barium nickel phosphide BaNi₂P₄ (C2/m), spin-unpolarized; r²SCAN; mass density: 5.07 g cm⁻³; energy of cohesion: 4.25 eV per atom; electronic density of states at the Fermi level N(EF): 0.33 per eV per atom
PBrCl₄ (R3m); r²SCAN+D4; mass density: 2.28 g cm⁻³; energy relative to competing phases: 23 meV/atom
Li₂MgBi intermetallic (F-43m); r²SCAN; mass density: 4.59 g cm⁻³; energy relative to competing phases: 216 meV/atom; electronic density of states at the Fermi level N(EF): 0.28 per eV per atom
thorium scandium hydride Th₂ScH₆ (P-3m1); r²SCAN+rVV10; magnetization M: 0.00 μB per atom
RbAuF4 (P42/m); PBE0; magnetization M: 0.00 μB per atom
Ca₅Pt₃Au₂ intermetallic (Cmcm); r²SCAN; formation energy from the elements: -0.94 eV per atom
CoFeO₅As (C2/c); PBE+U; energy of the lowest non-altermagnetic order relative to the lowest altermagnetic order: 14.4 meV per magnetic atom; average altermagnetic spin splitting: 0.079 eV; maximum altermagnetic spin splitting: 0.45 eV
cesium silver titanium sulfide CsAg₃TiS₄ (P-43m); GLLB-SC; theoretical GLLB-SC direct–fundamental gap difference: 0.68 eV
strontium gallium tantalum oxide Sr₂GaTaO₆ (I4/m); r²SCAN+rVV10; cell volume per atom: 12.2 Å³/atom; vs experiment: volume = 12.27 Å³/atom (298 K, diffraction)
strontium chromium ruthenium oxide Sr₂CrRuO₅ (I4mm); r²SCAN; cell volume per atom: 13.1 Å³/atom
lanthanum cobalt silicide LaCo₉Si₄ (I4/mcm); r²SCAN (remark: the magnetic order is undecided); site magnetic moment (max.): 1.66 μB; saturation magnetization: 0.68 T; magnitude of the spin polarisation of the Fermi-level density of states: 45 %
Y2InAs (Cmcm); the RPA on formation and cohesion (on PBEsol's orbitals); RPA atomization energy per atom: 4.40 eV per atom
YbSO₄ (Cmcm); r²SCAN+rVV10; mass density: 5.86 g cm⁻³; energy relative to competing phases: 62 meV/atom; energy of cohesion: 5.14 eV per atom
AuNbI6 (P-31c); r²SCAN+rVV10; formation energy from the elements: -0.33 eV per atom
NaNbF6 (C2/m); r²SCAN+U; formation energy from the elements: -3.38 eV per atom
FeSbO₃ (Ima2); r²SCAN; cell volume per atom: 13.1 Å³/atom